First-principles data

monoclinic YbH$_2$O$_2$Cl in P2$_1$/m, ytterbium-site hafnium, 8.33% Hf / r2SCAN / lattice constant a: 6.182 Å / lattice constant b: 3.538 Å / lattice constant c: 6.598 Å / mean distance from the doped site to its 6 nearest neighbours: 2.185 Å / change in volume per atom: -0.402 %
SnSb2Te4 in R-3m, Cl substituting for Te (3-fold site), 1 in 16 / HSE06 / calculated widest gap near the Fermi level: 0.530 eV / calculated gap between filled and empty levels: 0.000 eV
CoPt6Ni5 in P4/mmm, neutral Co vacancy, 48-atom cell / PBEsol (remark: doubtful) / net spin moment of the cell: 28.59 μB
trigonal Cd$_3$ZnS$_3$Te in P3m1 / Stillinger-Weber (force field) / lowest optical phonon at the zone centre (negative if imaginary): 47.68 cm⁻¹
orthorhombic hafnium tantalum tungsten silicide (HfTaW$_2$Si$_2$) in Fmm2, neutral hafnium vacancy, 36-atom cell, from the pure elements / r2SCAN / formation energy: 2.44 eV
trigonal Hf$_2$SSe$_3$ in P3m1, neutral sulfur vacancy, 24-atom cell, from the pure elements / SevenNet-l3i5 (machine-learned potential) (remark: doubtful: it includes the strain energy of another functional's geometry) / formation energy: 3.48 eV
trigonal Ti-V-W compound Ti$_2$V$_5$W$_5$ in P3m1, vanadium-site hafnium (next to 2 Ti, 3 V and 9 W), 1 in 15 / r2SCAN / lattice constant a: 4.391 Å / lattice constant c: 10.82 Å / mean distance from the doped site to its 14 nearest neighbours: 2.923 Å / change in volume per atom: 1.426 %
orthorhombic La-Ru compound La$_3$Ru in Pnma, ruthenium-site osmium, 1 in 8 / r2SCAN+rVV10 / substitution energy: 0.36 eV
In2Ga2Al2AsSb5 in P1 / MACE-MPA-0 (machine-learned potential) / longitudinal speed of sound in a polycrystal: 3.943 km/s / transverse speed of sound in a polycrystal: 2.124 km/s / elastic Debye temperature: 225.7 K
monoclinic Ga$_4$Al$_2$N$_3$P$_3$ in P2, neutral nitrogen vacancy (next to 2 Al and 2 Ga), 24-atom cell, from the pure elements / SOGGA / formation energy: 2.41 eV
HfZrCS in R3m, neutral S interstitial, 28-atom cell / PBEsol / density of states within about 0.4 eV of the Fermi level: 0.230 states/eV per atom
tetragonal argentic fluoride (AgF$_2$) in I4/mcm, (100) face, 8.3 Å film / HSE06 / calculated smallest direct gap: 0.981 eV; vs experimental value: bulk AgF2 (alpha-AgF2, Pbca): band gap = 2.2 eV (ceramic, spectroscopic ellipsometry)